Calculated properties

crystal	symmetry	case	experimental value	method	volume [A^3/atom]
CaNiSi	P4/nmm, No. 129	-	-	r2SCAN+rVV10	18.2
ZnGa2SiSb4	P-42m, No. 111	-	-	HSE06+D3	26.9
LiTh6Pt3	P63mc, No. 186	no spin	-	DFT-r2SCAN	27.9
CsLiSO3·2H2O	Cm, No. 8	-	volume = 12.84 Å³/atom (diffraction)	DFT-r2SCAN	12.7
Co2Sb5Te	C2/m, No. 12	-	-	DFT-r2SCAN	23.7
BaCoAs	P63/mmc, No. 194	-	-	DFT-PBE	24.2
KMnH3	Pm-3m, No. 221	-	-	DFT-r2SCAN	12.3
Ba2SrNb2O8	P21/m	-	-	DFT-r2SCAN	16.8
Se3I2Br2	P-1, No. 2	-	-	r2SCAN+rVV10	34.8
KHfS2	R-3m, No. 166	no spin	-	DFT-r2SCAN	22.0
NaLiBi2O6	R3, No. 146	-	-	DFT-r2SCAN	12.5
Re3S2I2Br3	I4	-	-	DFT-PBE	36.6
antimony selenide iodide	Pnma, No. 62	-	volume = 31.15 Å³/atom (diffraction)	r2SCAN+rVV10	32.0
PbSn2IF5	Cm, No. 8	-	-	optB86b-vdW	20.0
HfW2B6	P63/mmc	-	-	DFT-r2SCAN	9.4
CsTiF4	Cmmm, No. 65	-	CsTiF4 (P4/nmm): volume = 16.91 Å³/atom (diffraction)	DFT-r2SCAN	19.2
Mn4CuAu	P4/mmm, No. 123	-	-	DFT-r2SCAN	14.5
H4P3O2Cl7	P1, No. 1	-	-	r2SCAN+D4	22.6
CsMg4Bi3	Cmcm	-	-	r2SCAN+rVV10	32.7
NaRu(PO4)2	R-3, No. 148	-	-	DFT-r2SCAN	12.7
Mn4AsBr5	C2, No. 5	-	-	r2SCAN+U+rVV10	29.4
Ba3Er4O9	R32	-	Ba3Er4O9 (R3): volume = 16.76 Å³/atom (diffraction)	DFT-PBE	16.9
orthorhombic vanadium(III) orthophosphate	Cmcm, No. 63	-	volume = 10.65 Å³/atom (diffraction)	r2SCAN+rVV10	10.6
TlNiMn2O6	Immm, No. 71	-	-	DFT-r2SCAN	10.2